Computed values

Formula	Symmetry	System	Functional	Remark	Result	lab value
CoZnO2	P3m1, trigonal	P3m1 order with 33% unlike pairs	GGA-PBEsol	-	volume 11.5 A^3/atom	-
Ba2PbSnO6	P4/mmm, tetragonal	-	revPBE+D3(BJ)	doubtful	mean density of states in a window of roughly ±0.2 eV centred on EF 0.073 states/eV per atom	-
B2 TiRu	-	-1.6% biaxial strain in the (110) plane	GGA-PBEsol	-	density 8.916 g cm⁻³; mean nearest-neighbour distance 2.596 Å; shortest Ti–neighbor distance in the first coordination shell 2.596 Å; maximum distance from Ti to its first-shell neighbors 2.648 Å; out-of-plane strain ε⊥ for the (110) orientation 1.373 %	-
Hg2TeS	R-3m, rhombohedral	on the lattice of Pb2TeS	GGA-PBEsol	-	mean nearest-neighbour distance 3.038 Å; mean distance d_avg of the 6 nearest atoms from the Hg site 3.087 Å	-
Ti4CrN5	I4/m, tetragonal	-	LAK	doubtful: it includes the strain energy of another functional's geometry	E_form -1.58 eV per atom	-
MoSSe	P-6m2, hexagonal	-0.5% uniaxial strain along [11-20]	HSEsol	-	computed smallest valence-to-conduction band gap at the same k-point 1.456 eV	-
Ba2ZrSnO6	P4/mmm, tetragonal	-1.5% biaxial strain in the (100) plane	GGA-PBEsol	-	unit cell dimension c 8.154 Å; density 6.827 g cm⁻³; mean nearest-neighbour distance 2.220 Å; shortest O–neighbor distance in the first coordination shell 2.020 Å; maximum distance from O to its first-shell neighbors 2.106 Å; out-of-plane strain ε⊥ for the (100) orientation 0.891 %	-
Ge3Si5C4	P3m1, trigonal	-	PET-OMat-S (machine-learned potential)	-	lowest zone-center optical phonon frequency (negative if imaginary) 23.87 cm-1	-
MgZn3O4	P3m1, trigonal	-0.5% biaxial strain in the (10-10) plane	GGA-PBEsol	-	direction-averaged hole mass mh (harmonic mean) 0.685 mₑ; strain energy 0.399 meV atom⁻¹; mean biaxial stress (tension positive) -0.902 GPa	-
ZrTa2VN4	Cmmm, orthorhombic	at 3 GPa	GGA-PBE	-	mean density of states in a window of roughly ±0.2 eV centred on EF 0.455 states/eV per atom; electron spin polarization in an energy window around EF 4.29 %; maximum spin magnetic moment on a single atom 0.298 μB	-
PbSiC2	P3m1, trigonal	-	GGA-PBE	doubtful: the gap is so narrow that the bands may be inverted	direction-averaged hole mass mh (harmonic mean) 0.173 mₑ	-
GaAl2N3	Cmc21, orthorhombic	-	PBE0@PBE	-	computed Eg 5.42 eV	GaAl2N3 (alloy, P63mc): band gap 4.87 eV (film, optical transmittance and reflectance)
Ge3Si3N8	Pm	-	PET-OMat-S+D3(BJ) (machine-learned potential)	-	E_form -0.71 eV per atom	-
LuGaSn	Imma, orthorhombic	-	GGA-PBE	-	cell parameter a 5.267 Å; length of lattice vector b 6.693 Å; unit cell dimension c 7.934 Å; density 8.631 g cm⁻³; mean nearest-neighbour distance 2.889 Å; shortest Sn–neighbor distance in the first coordination shell 2.910 Å	-
chalcopyrite LiInSe2	I-42d, tetragonal	-	PBE0+D3(BJ)	-	computed smallest valence-to-conduction band gap at the same k-point 3.101 eV	LiInSe2 (orthorhombic, Pna21): band gap 2.86 eV (direct)
Ga4PAs3	R3m	-	PBE0	-	computed smallest valence-to-conduction band gap at the same k-point 1.907 eV	Ga4PAs3 (alloy, F-43m): band gap 1.72 eV (film, photoluminescence)
monoclinic Ba2BiTaO6	-	-	HSE06@PBE	doubtful: the step to a band edge, which was taken from another method's bands, may not hold here	computed smallest valence-to-conduction band gap at the same k-point 3.647 eV	Ba2BiTaO6 (R-3): band gap 3.2 eV (film, 40 nm, optical absorption)
GeSi7	P-4m2, tetragonal	-	LDA	-	volume 20.2 A^3/atom	-
ZrS2	Pca21, orthorhombic	-1.5% uniaxial strain along [100]	GFN1-xTB (tight binding)	-	volume 20.2 A^3/atom	-
Ca4HfN4	P-1, triclinic	+1% biaxial strain in the (100) plane	r²SCAN	-	volume 17.1 A^3/atom	-
LuAgSSe	I41md	-	r2SCAN+D3(BJ)	doubtful: it includes the strain energy of another functional's geometry	E_form -1.44 eV per atom	-
Ni8GeSi3	Pm	-2.4% uniaxial strain along [001]	r²SCAN	-	mean density of states in a window of roughly ±0.4 eV centred on EF 0.392 states/eV per atom	-
Mg2CdZn5Se8	R3m	-3% biaxial strain in the (0001) plane	CHGNet 0.3.0 (machine-learned potential)	-	strain energy 9.148 meV atom⁻¹; mean biaxial stress (tension positive) -2.036 GPa	-
high quartz (SiO2)	-	-2% biaxial strain in the (0001) plane	GGA-PBE	-	volume 13.7 A^3/atom	unstrained SiO2 (P6222): volume 13.23 Å³/atom (diffraction)